Calculated properties

crystal; symmetry; case; functional; volume [Å^3/atom]; experimental value
rhombohedral GaAlO3; R3, rhombohedral; -; PBE; 9.9; -
hexagonal CaPd5; P6/mmm, hexagonal; -0.8% equibiaxial strain in (0001); PBEsol; 17.3; unstrained CaPd5 (P6/mmm): volume = 16.15 Å³/atom (diffraction)
trigonal ordered Zr0.5Ti0.5SiO4; P3, trigonal; -; MACE-MPA-0 (machine-learned potential); 19.9; -
hexagonal Sc2TaBiN4; P-6m2, hexagonal; -; PET-OMAD-S (machine-learned potential); 12.0; -
monoclinic ordered Sn0.25Ge0.75Te; C2/m, monoclinic; -; r²SCAN; 28.0; -
orthorhombic Ti3Cu2Ag; Pmmn, orthorhombic; -; PW91; 15.3; -
trigonal Cd3Hg3S5Se; P3m1, trigonal; -; Stillinger-Weber (force field); 25.5; -
cubic copper; Fm-3m, cubic; -; GFN1-xTB (tight binding); 14.0; volume = 11.81 Å³/atom (diffraction)
hexagonal Ba2H3NO6; P-62m, hexagonal; ε_[0001] = +1%, uniaxial; PET-MAD-S 1.6 (machine-learned potential); 13.3; unstrained Ba2H3NO6 (P-62m): volume = 13.09 Å³/atom (150 K, diffraction)
rhombohedral ordered Sn0.5Ge0.5; R-3m, rhombohedral; +3% equibiaxial strain in (0001); LDA; 28.7; -
rhombohedral ordered Ta0.4Nb0.6C; R-3m, rhombohedral; -; PET-MAD-S 1.6 (machine-learned potential); 11.3; -
tetragonal ordered Ba0.5Ca0.5F2; P4/mmm, tetragonal; -; LDA; 15.3; -
trigonal Te; P3121; at 8 GPa; r²SCAN+rVV10+SOC; 28.6; Te (P3221) at ambient pressure: volume = 33.77 Å³/atom (diffraction)
rock salt cadmium(II) telluride; Fm-3m, cubic; -; PET-OMAD-S (machine-learned potential); 26.9; CdTe (F-43m): volume = 34.01 Å³/atom (diffraction)
monoclinic ordered Cd0.5Zn0.5MnSe2; Pm, monoclinic; -1.5% equibiaxial strain in (100); PBE; 25.2; -
orthorhombic Mg2TlAlCl8; Cmmm, orthorhombic; P = 0.5 GPa; PBEsol; 23.8; -